[PBE+U] TiVO4 (space group Pmn21, No. 31), +1.5% biaxial strain in the (001) plane, other dimensions held: largest spin moment on one atom = 1.049 μB
[PBEsol] pyrochlore cadmium osmate, -2% uniaxial strain along [111]: density of states within about 0.4 eV of the Fermi level = 0.556 states/eV per atom, energy relative to the unstrained cell = 3.953 meV/atom, uniaxial stress, positive in tension = -5.041 GPa
[rSCAN] Ti2CN (space group P4/mmm, No. 123), +3% biaxial strain in the (001) plane: density of states at the Fermi level = 0.306 states/eV per atom, mean Fermi velocity = 6.371 10⁵ m/s
[PET-MAD-S 1.6 (machine-learned potential)] YGa2InN4 (space group I-4m2): lowest optical phonon at the zone centre (negative if imaginary) = -264.0 cm⁻¹
[revTPSS] Ba2ZrSnO6 (space group I4/m, No. 87), on the lattice of Sr2ZrSnO6: calculated band gap = 4.90 eV; vs observed: unstrained BaZr0.5Sn0.5O3 (alloy, Pm-3m): band gap = 4.2 eV (UV-vis diffuse reflectance at room temperature)
[HSE06@PBE] GeBi4Te7 (space group P-3m1, No. 164): calculated band gap = 0.66 eV; vs observed: band gap = 0.22 eV (0 K)
[RPBE+D3] KNaH2 (space group P4/mmm, No. 123): calculated band gap = 2.72 eV
[PBEsol] Ru2Rh (space group Cmcm, No. 63), -2% biaxial strain in the (100) plane: density of states within about 0.2 eV of the Fermi level = 0.792 states/eV per atom, energy relative to the unstrained cell = 24.40 meV/atom, mean in-plane stress, positive in tension = -14.75 GPa